C12H16FeN2O8 (C2/m): calculated and measured properties

Volume. Calculations give 8.84 Å³/atom with r²SCAN+rVV10. In the lab it is 9.48 Å³/atom (293 K, diffraction).